Ba3Ca13 in P-6m2 by r²SCAN => volume 48 Å³ per atom
rhombohedral Y₈Ge₃AsTe₃ in R3̄m, rhombohedral by r²SCAN+rVV10 => volume 28 Å³ per atom
monoclinic SmCu₂O₄ in C2/c, monoclinic by r²SCAN => volume 11 Å³ per atom
rhombohedral Mg₂Ir₃Sn₂ in R3̄m, rhombohedral by r²SCAN => volume 18 Å³ per atom
BaSmCuSe2S in Cmcm by r²SCAN+rVV10 => volume 25 Å³ per atom
trigonal CsKNbCl₆ in P3̄1c, trigonal by r²SCAN+rVV10 => volume 35 Å³ per atom
monoclinic CsTi₃O(PO₄)(P₂O₇)₂ in Cm, monoclinic by r²SCAN => volume 14 Å³ per atom
tetragonal Sc₄HfAl₃ in P4/mmm, tetragonal by r²SCAN => volume 20 Å³ per atom
rhombohedral Fr₆SnCl₈ in R3̄, rhombohedral by r²SCAN+rVV10 => volume 39 Å³ per atom
hexagonal MgNi₂In in P6₃/mmc, hexagonal by r²SCAN => volume 15 Å³ per atom
Ti4Cr2Al3C3 in C2/c by r²SCAN => volume 13 Å³ per atom
triclinic Rb₂KVF₆ in P1̄, triclinic by r²SCAN+U => volume 17 Å³ per atom; vs measured: Rb2KVF6 (Fm-3m): volume = 17.36 Å³/atom (diffraction)
trigonal Rb₃LiCr₂O₈ in P3̄m1, trigonal by r²SCAN => volume 16 Å³ per atom
Hg2NbF6 in P-31m by r²SCAN+rVV10 => volume 16 Å³ per atom
tetragonal MgZrTi in P4/nmm, tetragonal by r²SCAN => volume 21 Å³ per atom
tetragonal Rb₄YPu₃O₁₂ in I4/mmm, tetragonal by r²SCAN => volume 16 Å³ per atom
orthorhombic ScZrNi₂Al₄ in Amm2, orthorhombic by r²SCAN => volume 16 Å³ per atom
triclinic Pd₇PtAu₄ in P1̄, triclinic by r²SCAN => volume 16 Å³ per atom
rhombohedral K₄Rh₃IrSe₈ in R3̄m, rhombohedral by r²SCAN => volume 23 Å³ per atom
orthorhombic Cu₃GeF₈ in C222, orthorhombic by r²SCAN => volume 13 Å³ per atom
SrCo5As3 in Cmcm by r²SCAN => volume 15 Å³ per atom
Th2Ru2Pb in Cmmm by r²SCAN => volume 24 Å³ per atom
orthorhombic NiSbAs in Pmn2₁, orthorhombic by r²SCAN => volume 19 Å³ per atom
TlSn2MoF8 in P-1 by r²SCAN+U => volume 17 Å³ per atom
K2GaSb2 in Pnma by r²SCAN+rVV10 => volume 35 Å³ per atom
rhombohedral Ni₂Te₃ in R3̄c, rhombohedral by r²SCAN => volume 22 Å³ per atom
orthorhombic Hf₃Ru₄Al in Pmmm, orthorhombic by r²SCAN => volume 16 Å³ per atom
monoclinic V₂MoCr₈ in C2/m, monoclinic by r²SCAN => volume 13 Å³ per atom
CsBa2PuO5 in Immm by r²SCAN+U => volume 20 Å³ per atom
triclinic C₁₂H₂₂O₆Zn in P1̄, triclinic by r²SCAN+rVV10 => volume 9 Å³ per atom; vs measured: volume = 9.13 Å³/atom (100 K, diffraction)
rhombohedral ordered Zr₀.₇₅Ti₀.₂₅Fe₂ in R3m, rhombohedral by r²SCAN => volume 15 Å³ per atom
hexagonal CaPt₃AuB in P6/mmm, hexagonal by r²SCAN => volume 17 Å³ per atom